Computed values

When C3 F1 K1 (space group P-3m1, #164) is calculated with r2SCAN+rVV10, the magnetic moment is 0.0 μB/atom.
We ran r2SCAN+rVV10 on La2 S3 (space group Cmc2₁, #36) and found that its magnetic moment is 0.0 μB/atom.
We ran r2SCAN+rVV10 on Ir1 Na1 O3 (space group R-3, #148) and found that its volume is 12 A^3/atom.
We ran DFT (r2SCAN) on LiMgMn2S4 (space group Imma) and found that its crystallographic density D_x is 3.29 g/cm3, its decomposition energy (negative if stable) is 35 meV per atom, its crystal binding energy relative to isolated atoms is 3.94 eV per atom and its total DOS at the Fermi energy is 0.23 per eV per atom.
We ran r2SCAN+rVV10 on O1 S1 Sr1 Zn1 (space group P6₃mc, #186) and found that its magnetic moment is 0.0 μB/atom.
When As1 Cr1 K1 (space group P4/nmm, #129) is calculated with r2SCAN+rVV10, the max. atomic moment is 3.33 μB, the magnetisation μ_0M is 0.00 T, the abs((N_↑ − N_↓)/(N_↑ + N_↓)) at E_F is 0.0 % and the energy by which FM order is favored over the best competing order is -18 meV per magnetic atom.
When Se (space group Pm-3m, #221) is calculated with r2SCAN+D3, the crystallographic density D_x is 5.99 g/cm3. When Se (grey, P3121) is measured, the density is 4.8 g/cm³ (298 K).
We ran DFT (r2SCAN) on Co2 H6 Li1 Ti1 (space group Fm-3m, #225) and found that its G-modulus is 64 GPa and its modulus of elasticity is 167 GPa.
We ran hybrid DFT (HSE06) on Br4 Cu1 Na1 (space group P-1, #2) and found that its theoretical band gap E_g is 0.8 eV.
We ran the Hubbard-I limit (on PBEsol, with multiplets scaled to measurement) on Cu1 Pb3 Sm5 (space group P6₃/mcm, #193) and found that its position of the empty 4f level relative to E_F is 0.78 eV and its Hubbard-I lanthanide valency is 3.
We ran hybrid DFT (HSE06) on Bi2O3 (space group P4/nmm) and found that its theoretical minimum direct energy gap is 1.56 eV. As measured, Bi2O3 (β, tetragonal, P-421c) has a band gap of 2.58 eV.
When Cs2 F5 V1 (space group P4/mmm, #123) is calculated with r2SCAN+U, the theoretical minimum direct energy gap is 2.02 eV.